DFT results

compound	space group	system	method	result	experimental value
Ta3Zn	Pmm2	-	DFT-PBEsol	electronic DOS in a window of about ±0.2 eV centered on the Fermi energy 0.900 states/eV per atom; mean magnitude of the group velocity on the Fermi surface 3.003 10⁵ m/s	-
PbK4I6	Pbam	-	DFT-PBE	atomic volume 44 Å3/atom	-
SbO2	P42/mnm	-	DFT (r2SCAN)	formation energy per atom -1.3 eV atom⁻¹	Sb2O4 (phase not stated): formation enthalpy -895 kJ/mol (298 K)
WMoS2Te2	P-6m2	-	PBE+D3(BJ)	lowest zone-center optical phonon frequency (negative if imaginary) 35.04 cm-1	-
ScGaN2	P3m1	-	GW (G0W0@PBE)	theoretical band gap 2.7 eV	-
LaPbAgTeO6	F-43m	-	MACE-MPA-0 (machine-learned potential)	formation energy per atom -1.5 eV atom⁻¹	-
antifluorite Mg2Ge	-	-	GW (G0W0@PBE)	theoretical band gap 0.6 eV	band gap 0.57 eV (optical indirect gap)
Bi2FeAlS6	R3	-	hybrid DFT (HSE06)	maximum local spin moment 3.893 μB	-
BP	F-43m	at the lattice parameters of BAs	GW (G0W0@PBE)	theoretical lowest direct band-gap energy E_dir 4.085 eV	BP (F-43m): smallest direct gap 4.25 eV (film, photo- and electroreflectance)
BN	P-6m2	under biaxial strain of +1.5% in the (0001) plane	rev-vdW-DF2	lowest zone-center optical phonon frequency (negative if imaginary) 54.22 cm-1	-
Ti4ZrN5	Immm	+2% equibiaxial strain in (001), other strain components zero	PET-OMAD-S (machine-learned potential)	E_strain 13.99 meV/atom; avg. in-plane stress (+ = tension) 10.97 GPa	-
GeSi2N4	P21/m	+0.5% biaxial strain in the (010) plane	DFT-PBEsol	longest Si bond length in the first coordination shell 1.755 angstrom	-